{"formula": "trigonal Al2ZnGeO6", "sg": "P-3m1", "case": "at the lattice parameters of ZnGa2GeO6", "xc": "SevenNet-l3i5+D3(BJ) (machine-learned potential)", "bulk modulus B0 [GPa]": 66}
{"formula": "tetragonal ordered Hg0.2Zn0.8S0.6Se0.4", "sg": "I-4m2", "xc": "PBEsol", "bulk modulus B0 [GPa]": 70}
{"formula": "tetragonal ordered Mg0.5Cd0.5Zn2Rh4Si", "sg": "I4/mmm", "xc": "PBEsol", "bulk modulus B0 [GPa]": 196}
{"formula": "tetragonal ordered Hf0.5Zr0.5IrCoIn", "sg": "P-4m2", "xc": "PBEsol", "bulk modulus B0 [GPa]": 190}
{"formula": "tetragonal VGeO4", "sg": "I-4", "xc": "PBEsol", "bulk modulus B0 [GPa]": 17}
{"formula": "RuTiTaO6", "sg": "P42nm", "xc": "PET-OMat-S (machine-learned potential)", "bulk modulus B0 [GPa]": 210}
{"formula": "PbTe", "sg": "Cmcm", "xc": "GFN1-xTB (tight binding)", "bulk modulus B0 [GPa]": 93, "experiment": "PbTe (Fm-3m): bulk modulus = 39.8 GPa"}
{"formula": "tetragonal ScS4", "sg": "P4/mcc", "xc": "MACE-MPA-0 (machine-learned potential)", "bulk modulus B0 [GPa]": 41}
{"formula": "Y3PdNiCuIn3", "sg": "P-6", "xc": "PBEsol", "bulk modulus B0 [GPa]": 93}
{"formula": "monoclinic Sn4AgAuNi2", "sg": "P2/m", "xc": "HSE06", "bulk modulus B0 [GPa]": 99}
{"formula": "cubic RhAgK2Cl6", "sg": "Fm-3m", "xc": "PET-OMAD-S (machine-learned potential)", "bulk modulus B0 [GPa]": 39}
{"formula": "Zr2GeC MAX phase", "sg": "P6_3/mmc", "xc": "PET-MAD-S 1.6 (machine-learned potential)", "bulk modulus B0 [GPa]": 133}
{"formula": "CdZn3S3Se", "sg": "Cm", "case": "on the lattice of MgZn3S3Se", "xc": "PBEsol", "bulk modulus B0 [GPa]": 77}
{"formula": "monoclinic HgPbBaO2Cl2", "sg": "Cm", "xc": "PBEsol", "bulk modulus B0 [GPa]": 38}
{"formula": "Ba2Mo2PO5", "sg": "P4/mmm", "xc": "HSE06", "bulk modulus B0 [GPa]": 174}
{"formula": "CdGeN2", "sg": "I-42d", "xc": "r2SCAN", "bulk modulus B0 [GPa]": 163}
{"formula": "orthorhombic ordered Cd0.75Hg0.25Se0.25S0.75", "sg": "Imm2", "xc": "Stillinger-Weber (force field)", "bulk modulus B0 [GPa]": 60}
{"formula": "HfZr2N2", "sg": "Immm", "xc": "PET-OMAD-S (machine-learned potential)", "bulk modulus B0 [GPa]": 185}
{"formula": "Mg2Sn2PAs3", "sg": "Pm", "xc": "MACE-MPA-0 (machine-learned potential)", "bulk modulus B0 [GPa]": 50}
{"formula": "tetragonal Mn8Ir", "sg": "I4/mmm", "xc": "PBEsol", "remark": "not the ground state; doubtful", "bulk modulus B0 [GPa]": 319}
{"formula": "BeMnO2", "sg": "I-42d", "case": "on the lattice of BeMgO2", "xc": "MACE-MPA-0 (machine-learned potential)", "bulk modulus B0 [GPa]": 173}
{"formula": "tetragonal AgAuPd6", "sg": "P4/mmm", "case": "at the lattice parameters of Pd6AuCu", "xc": "PET-MAD-S 1.6 (machine-learned potential)", "bulk modulus B0 [GPa]": 187}
{"formula": "tetragonal Al2Rh5U", "sg": "I4/mmm", "xc": "MACE-MPA-0 (machine-learned potential)", "bulk modulus B0 [GPa]": 205}
{"formula": "hexagonal In2RuZr6", "sg": "P-62m", "xc": "r2SCAN", "bulk modulus B0 [GPa]": 106}